We ran DFT-PBEsol on Ba2OsAlS6 [Fm-3m, #225] (remark: without LO-TO splitting) and found that its highest phonon wavenumber at q = 0 (without LO–TO splitting) is 446 cm⁻¹.
When baddeleyite (ZrO2) is calculated with DFT-PBEsol, the calculated bandgap energy is 3.6 eV. Experiment gives it a band gap of 5.5 eV.
We ran DFT (r2SCAN) on CuIr2S4 [Fd-3m] (on the lattice of CuCo2S4) (remark: doubtful) and found that its electronic DOS in a window of about ±0.4 eV centered on the Fermi energy is 0.409 states/eV per atom.
When a nanosheet of TiSSe (at the lattice parameters of SnSSe) is calculated with DFT-PBE (remark: without LO-TO splitting), the highest phonon wavenumber at q = 0 (without LO–TO splitting) is 282 cm⁻¹.
We ran DFT-PBE on ordered NbSe0.5S0.5 [P-6m2, #187] and found that its calculated bandgap energy is 0.0 eV.
When ordered Ge0.5Si0.5O2 [P21/c, #14] (+1.5% [001] uniaxial strain) is calculated with PET-MAD-S 1.6+D3(BJ) (machine-learned potential), the mean atomic volume is 9 Å^3/atom.
We ran DFT (LDA) on ordered Ba0.5Sr0.5TiO3 [Cm, #8] ([100], [010] shear strain component = +1.8%) and found that its calculated bandgap energy is 2.2 eV. In the lab, Ba0.5Sr0.5TiO3 (alloy, Pm-3m) shows an optical gap of 3.96 eV (film).
We ran DFT-PBEsol on CoNi6Cu [P4/mmm, #123] ([001] axis strained by +1.6%, remaining dimensions unchanged) and found that its calculated bandgap energy is 0.0 eV.